Calculated properties

ScGaO3 [Pnma] | r2SCAN | cell volume per atom: 10.1 Å³/atom
Ca3Mn2O7 [Cmcm], -3.6% uniaxial strain along [001] | MACE-MPA-0+D3(BJ) (machine-learned potential) | cell volume per atom: 11.2 Å³/atom [experiment: unstrained Ca3Mn2O7 (Cmcm): volume = 11.21 Å³/atom (diffraction)]
Mg2HfSnO6 [I4/m] | MACE-MPA-0 (machine-learned potential) | cell volume per atom: 12.3 Å³/atom
NaCl-type cadmium monosulfide | PBE | cell volume per atom: 20.9 Å³/atom [experiment: CdS (F-43m): volume = 24.81 Å³/atom (diffraction)]
Sr2HfMnO6 [P4/mmm] | PET-OMat-S (machine-learned potential) (remark: not the ground state) | cell volume per atom: 13.1 Å³/atom
Na2CuCl3 [P-3m1], at 3 GPa | PBEsol | cell volume per atom: 18.2 Å³/atom
BiNbSe4 [P-6m2], -2.4% biaxial strain in the (0001) plane | PBE+D3(BJ) | cell volume per atom: 23.3 Å³/atom
ordered Sc0.5In0.5N [P-6m2], +2.4% uniaxial strain along [0001] | PBEsol | cell volume per atom: 14.1 Å³/atom
Hg2ZnTe3 [C2], -0.5% uniaxial strain along [001] | PBEsol | cell volume per atom: 28.5 Å³/atom
Mo3ReS4Se4 [P3m1], +2% biaxial strain in the (0001) plane | PBE+D3(BJ) | cell volume per atom: 18.8 Å³/atom
MgCuO2 [P3m1] | CHGNet 0.3.0 (machine-learned potential) | cell volume per atom: 11.9 Å³/atom
PbRuO3 [Pm-3m] | PBE (remark: doubtful) | cell volume per atom: 12.7 Å³/atom
K2TeCl6 (potassium hexachlorotellurate(IV)) [Fm-3m], at 1 GPa | PET-OMAD-S (machine-learned potential) | cell volume per atom: 26.9 Å³/atom [experiment: K2TeCl6 (Fm-3m) at ambient pressure: volume = 28.96 Å³/atom (diffraction)]
CdTiPAs [R3m], -2% biaxial strain in the (0001) plane | PET-MAD-S 1.6 (machine-learned potential) | cell volume per atom: 24.5 Å³/atom
InBiS2 [P-6m2], at 6 GPa | AM05 | cell volume per atom: 24.0 Å³/atom
SnSSe [R3m], +0.8% uniaxial strain along [1-100] | PBEsol | cell volume per atom: 24.9 Å³/atom